First-principles data

r²SCAN predicts that InAlBP3 in Cm has a bulk modulus of 96 GPa.
Stillinger-Weber (force field) gives ordered Hg₀.₈Zn₀.₂S₀.₂Se₀.₈ in R3m, No. 160 (remark: without LO-TO splitting) a highest zone-center phonon of 340 cm⁻¹.
rSCAN predicts that Pt₂Ga₃ in P3̄m1, No. 164 has a density of states within about 0.2 eV of the Fermi level of 0.231 states/eV per atom.
PBEsol gives RuLi in P6̄m2, No. 187 a formation energy of 0.2 eV per atom.
HSE06 predicts that ordered Na₀.₅Li₀.₅AuF₄ in C2/m, No. 12 has a theoretical band gap of 4.5 eV.
r²SCAN predicts that Al₃B₂As₅ in Imm2, No. 44 has a density of 4.181 g/cm³, a mean distance to the nearest neighbour of 2.213 Å, a lattice constant a of 3.726 Å, a lattice constant c of 5.437 Å and a mean distance from the Al site to its 4 nearest neighbours of 2.431 Å.
r²SCAN gives AuZr in P4/nmm, No. 129 a volume of 20 Å³ per atom.
PBEsol predicts that KPtO6I in P312 (+0.75% biaxial strain in the (11-20) plane) has a lowest optical phonon at the zone centre (negative if imaginary) of 97.20 cm⁻¹, a mean electronic relative permittivity of 4.244 and a long-wavelength refractive index (mean over directions) of 2.060.
PBEsol predicts that SnNi₃ in P6₃/mmc, No. 194 (+1.6% equibiaxial strain in (101̄0), other strain components zero) has a theoretical band gap of 0.0 eV. In experiments on unstrained SnNi3 (P63/mmc), the band gap is 0 eV (metallic, no gap).
CHGNet 0.3.0 (machine-learned potential) predicts that BaCoCu2O4 in P4/mmm has an elastic constant C44 of 13.81 GPa, a Poisson's ratio (Hill average) of 0.330, a longitudinal speed of sound in a polycrystal of 4.240 km/s, a transverse speed of sound in a polycrystal of 2.136 km/s and an elastic Debye temperature of 287.7 K.
r2SCAN+D3(BJ) predicts that YClBr₂ in C2/m, No. 12 has a formation energy of -2.5 eV per atom.
r2SCAN+D3(BJ) gives InTe in R3m, No. 160 (ε_biax = -3% in the (0001) plane) a lowest optical phonon at the zone centre (negative if imaginary) of 34.18 cm⁻¹.
PET-MAD-S 1.6+D3(BJ) (machine-learned potential) predicts that SO₂ in P2₁2₁2₁, No. 19 (shear strain of +1.5% between the [001] and [010] directions) (remark: without LO-TO splitting) has a highest zone-center phonon of 1322 cm⁻¹. Measurements on unstrained SO2 (Aea2) find a highest zone-centre phonon of 1322 cm⁻¹ (infrared absorption).
rVV10 predicts that Pt₂TaSSe₅ in P3m1, No. 156 (ε_biax = +0.8% in the (0001) plane) has a density of states within about 0.2 eV of the Fermi level of 0.316 states/eV per atom, an energy relative to the unstrained cell of 1.349 meV/atom and a mean in-plane stress, positive in tension of 1.142 GPa.
RPA@r2SCAN predicts that HfIn2Al in I-4m2 has a formation energy of -0.2 eV per atom.
PBEsol gives AlCu₂V in Fm3̄m, No. 225 a bulk modulus of 154 GPa.